DFT results

| compound | space group | system | method | remark | theoretical min. direct gap [eV] | experiment |
|---|---|---|---|---|---|---|
| rhombohedral Al4C3 | R-3m | - | SCAN | - | 2.335 | - |
| trigonal CsNaZn2P2 | P-3m1 | - | mBJ | - | 1.843 | - |
| rhombohedral AgAlS2 | R-3m | ε_biax = -1% in the (0001) plane | mTASK | - | 3.341 | unstrained AgAlS2 (chalcopyrite, I-42d): band gap = 3.13 eV |
| orthorhombic BiNO2F6 | Cmmm | under an applied pressure of 3 GPa | DFT-LDA | - | 3.004 | - |
| trigonal SnTiS2Se2 | P3m1 | - | HSE06 hybrid DFT | - | 0.833 | - |
| orthorhombic Cd2TiSe2S2 | Fmm2 | - | HISS | - | 3.098 | - |
| monoclinic Ag3NbS2TeSe | Cm | ε_biax = -1% in the (001) plane | HSE06 hybrid DFT | - | 2.505 | - |
| Mg2NF | I41/amd | +2% biaxial strain in the (110) plane | HSE06@PBE | - | 3.407 | - |
| MgSn2O5 | Cmcm | - | HISS | - | 4.757 | - |
| trigonal Sn4TiS4Se6 | P3m1 | - | DFT-LDA | - | 0.291 | - |
| orthorhombic Ta2O5 | Pmmn | uniaxial [010] strain of +3% | DFT-LDA | - | 2.767 | unstrained Ta2O5 (Amm2): band gap = 4.0 eV (powder, diffuse reflectance) |
| zinc blende InSb | F-43m | uniaxial [001] strain of +2.4% | HSE06 hybrid DFT | - | 0.181 | unstrained InSb (sphalerite, F-43m): band gap = 0.17 eV (300 K, direct) |
| trigonal RbPdO6Br | P312 | lattice parameters set to CsPdO6Br values | GW (G₀W₀@HSE06) | - | 4.112 | - |
| trigonal PbCdSnS3 | P3m1 | - | B1WC | - | 0.933 | - |
| tetragonal BeCdO2 | I-42d | under an applied pressure of 6 GPa | N12-SX | - | 3.229 | - |
| monoclinic LaLuY2O6 | Pm | uniaxial strain ∥ [100]: +1%, transverse dimensions constant | HSE06 hybrid DFT | - | 5.498 | - |
| BaGeAs2O8 | C2/m | - | HSE06 hybrid DFT | - | 5.168 | - |
| SiSn | Pmma | at 8 GPa | r2SCAN0 | - | 0.994 | - |
| rhombohedral NaB2NbO6 | R-3 | - | evGW0@r2SCAN | - | 6.114 | - |
| La3NOS2 | C2/m | +2.25% shear strain between [100] and [010] | PBE0 | - | 3.648 | - |
| In3AlAsSb3 | P3m1 | on the lattice of Ga3AlAsSb3 | HSE12s | - | 0.391 | - |
| half-Heusler ZrCoBi | - | uniaxial [110] strain of -1% | r2SCAN meta-GGA | - | 1.888 | - |
| SbGaF6 | R-3 | on the lattice of SbAlF6 | M06 | - | 6.269 | - |
| tetragonal MgSn2S2Se | I4/mmm | lattice parameters set to MgPb2S2Se values | MGGAC | - | 1.141 | - |
| rhombohedral Te2Se | R3m | (0001) plane strained biaxially by +2.4%, remaining dimensions unchanged | GW (G₀W₀@HSE06) | - | 0.947 | - |
| rhombohedral NaLuO2 | R3m | - | HLE17 | - | 5.431 | - |
| cubic Rb2HfF6 | Fm-3m | - | HSE06 hybrid DFT | - | 9.161 | - |
| Cd5SSe4 | I-4 | - | GGA-PBEsol | - | 0.575 | - |
| Ba2ZnWO6 | Fm-3m | - | HSE06@PBE | - | 4.937 | - |
| orthorhombic BaSnO2 | Pmmn | - | DFT-LDA | - | 1.460 | - |
| AgCuZnPbSe4 | I-4 | - | HSE12 | doubtful | 0.408 | - |
| monoclinic ScGaN2 | C2/m | - | HSE06 hybrid DFT | - | 2.585 | - |